Simulation summary

Compound; Space group; Case; Functional; Mean atomic volume [Å³/atom]; expt.
iron cobalt boride (FeCoB2); #119; -; PET-OMat-S (machine-learned potential); 7.9; -
MnFePt6 intermetallic; #123; -; DFT (PBEsol); 14.4; -
M-YTaO4; C2/c; -; DFT (PBE); 12.5; YTaO4 (P2/c): volume 12.21 Å³/atom (diffraction)
indium gallium arsenide (InGa2As3); #156; -; GFN1-xTB (tight binding); 24.5; -
θ-Al2Cu; I4/mcm; +2% biaxial strain in the (001) plane; PET-OMat-S (machine-learned potential); 15.2; unstrained Al2Cu (I4/mcm): volume 14.96 Å³/atom (diffraction)
TaNb2N3; Immm; -; DFT (PBE); 10.8; -
niobium hafnium molybdenum carbide (NbHf2MoC4); #35; -; DFT (PBE); 12.1; -
AgCu4NiSn2 intermetallic; #38; (100)-plane biaxial strain: +1%; DFT (PBEsol); 14.5; -
VMn2 intermetallic; #194; -; SevenNet-l3i5 (machine-learned potential); 11.6; -
BiSn intermetallic; #225; -; DFT-LDA; 29.7; -
TlMnO2F2; #15; -; PBE+U; 15.2; -
TaMoN; R3m; -; DFT-LDA; 12.3; TaMoN (P4/nmm): volume 12.34 Å³/atom (diffraction)